Computed values

Crystal	Symmetry	System	Functional	Remark	Result	lab value
Ca2MnO4	I4/mmm	-	GGA-PBEsol	not the ground state	volume 11.4 Å³/atom	-
strontium palladium germanide SrPd3Ge	Imma, #74	-	r2SCAN-L	doubtful: it includes the strain energy of another functional's geometry	energy of formation -0.60 eV/atom	-
ZnBi2 intermetallic	P-3m1, #164	under +1.8% shear between [1-100] and [0001]	TPSS	doubtful: the cells may differ in a second way, such as a distortion that only some of them made, so their differences needn't come from the stated change	density of states within about 0.2 eV of the Fermi level 0.423 states/eV per atom	-
platinum zinc silicide PtZn2Si	P63/mmc, #194	-	PET-OMat-S (machine-learned potential)	-	bulk modulus 128 GPa	-
In2PAs	P3m1, #156	-	HSE	-	calculated smallest direct gap 0.611 eV	-
Ag2PtCu4Al3 intermetallic	P3m1, #156	-	BEEF-vdW	-	density of states within about 0.2 eV of the Fermi level 0.356 states/eV per atom	-
C5FeO5	C2/c, #15	-	DFT-LDA	doubtful	hole mass (harmonic mean over directions) 7.548 m_e	-
zirconium indium nitride Zr3InN	Pm-3m, #221	-	BEEF-vdW	-	calculated band gap 0.00 eV	-
Pd7Pb intermetallic	Fm-3m, #225	at the lattice parameters of Ag7Pb	DFT-LDA	-	density of states within about 0.2 eV of the Fermi level 1.491 states/eV per atom; shear modulus (Hill average) 23.18 GPa; Young's modulus (Hill average) 63.92 GPa; elastic constant C11 106.9 GPa; elastic constant C12 78.54 GPa; elastic constant C44 32.18 GPa	-
ZrPtGe4	P2/m	-	r²SCAN	doubtful: it relaxed to a cell whose proportions differ from the given one's by over 8%	density of states within about 0.2 eV of the Fermi level 0.467 states/eV per atom	-
CaGdSeS	P4mm, #99	-	HISS	not the ground state	net moment 1.81 μB/atom	-
C4H4Cl2	P-1	-	r2SCAN+D3(BJ)	doubtful	hole mass (harmonic mean over directions) 3.880 m_e	-
SrZrIrAl	F-43m	-	HSE	-	calculated band gap 1.18 eV	-
OsRhPtNi intermetallic	Pmmm, #47	(010) in-plane biaxial strain of +2.4%	MACE-MPA-0 (machine-learned potential)	-	volume 14.1 Å³/atom	-
Mg3CdZn3O7	R3m	+2.4% biaxial strain in the (0001) plane, other dimensions held	r²SCAN	-	hole mass (harmonic mean over directions) 0.784 m_e; energy relative to the unstrained cell 12.39 meV/atom; mean in-plane stress, positive in tension 6.515 GPa	-
θ-tantalum nitride	P-6m2, #187	(10-10) in-plane biaxial strain of -1.2%	DFT-LDA	-	density of states within about 0.2 eV of the Fermi level 0.040 states/eV per atom; energy relative to the unstrained cell 8.213 meV/atom; mean in-plane stress, positive in tension -10.64 GPa	-
Ca4Mg4Si3Ge	I4mm, #107	(001) in-plane biaxial strain of +1.5%	HSE	-	strain normal to the (001) plane -1.002 %	-
cadmium tin sulfide CdSnS	Cmcm, #63	at a pressure of 1 GPa	HSE	-	calculated band gap 0.00 eV	-
lanthanum fluorosulfide	P4/nmm, #129	(001) in-plane biaxial strain of -0.5%	GGA-PBEsol	-	lowest optical phonon at the zone centre (negative if imaginary) 90.20 cm⁻¹	-
neptunium	P4/nmm, #129	(001) in-plane biaxial strain of +2%	GGA-PBEsol	-	lowest optical phonon at the zone centre (negative if imaginary) 67.82 cm⁻¹	-
MnP-type nickel monosilicide	-	-	GGA-PBEsol	-	volume 11.8 Å³/atom	volume = 12.15 Å³/atom (diffraction)
RuPt3 intermetallic	P4/nmm, #129	at a pressure of 2.5 GPa	PBEsol+DMFT	-	largest lasting moment of a d shell in the paramagnet 0.129 μB; largest instantaneous moment of a d shell 1.600 μB; mass enhancement of the quasiparticles 1.044	-
potassium gold cadmium sulfide KAuCdS2	P2/c, #13	+1% uniaxial strain parallel to [100]	GGA-PBEsol	-	volume 25.4 Å³/atom	-
magnesium tungsten nitride MgWN2	P63/mmc, #194	(0001) in-plane biaxial strain of +2%	MN12-L	-	hole mass (harmonic mean over directions) 0.359 m_e	-